At the r2SCAN+rVV10 level, CuTh2Te6 (space group Pm, No. 6) shows an average volume per atom of 31 Å3/atom.
According to HSE06, tetragonal yttrium oxide chloride has an average volume per atom of 17 Å3/atom. As measured, it has a volume of 16.75 Å³/atom (diffraction).
At the r²SCAN level, ScFeIr6 (space group P4/mmm, No. 123) shows an average volume per atom of 14 Å3/atom.
According to r2SCAN+rVV10, La3MgS4 (space group Pm-3m) has an average volume per atom of 24 Å3/atom.
At the r²SCAN level, elemental silicon-III shows an average volume per atom of 18 Å3/atom. Measurements on Si (Ia-3) find a volume of 18.26 Å³/atom (diffraction).
According to r²SCAN, ThPtSn (space group Pnma, No. 62) has an average volume per atom of 23 Å3/atom.
According to r²SCAN, Y2Cu2I (space group P-6m2, No. 187) has an average volume per atom of 24 Å3/atom.
At the r²SCAN level, PbPa2ZrO8 (space group I-4, No. 82) shows an average volume per atom of 14 Å3/atom.
At the PBEsol level, LiLa6Sb (space group Fm-3m, No. 225) shows an average volume per atom of 30 Å3/atom.
According to r²SCAN, CsAu3Te2 (space group P-3m1, No. 164) has an average volume per atom of 36 Å3/atom.
At the r²SCAN level, Li4(O2)F3 (space group P-6m2, No. 187) shows an average volume per atom of 8 Å3/atom.
At the r²SCAN level, Y3TcRu2 (space group P-3m1, No. 164) shows an average volume per atom of 20 Å3/atom.
At the r²SCAN level, indium trifluoride (space group Pm-3m, No. 221) shows an average volume per atom of 18 Å3/atom. As measured, InF3 (R-3c) has a volume of 15.19 Å³/atom (diffraction).
At the r2SCAN+rVV10 level, KF2 (space group C2/m, No. 12) shows an average volume per atom of 16 Å3/atom.
According to r2SCAN+rVV10, ZnGeSbP (space group Cc, No. 9) has an average volume per atom of 24 Å3/atom.
At the r²SCAN level, InTa(PO4)2 (space group C2/c, No. 15) shows an average volume per atom of 17 Å3/atom.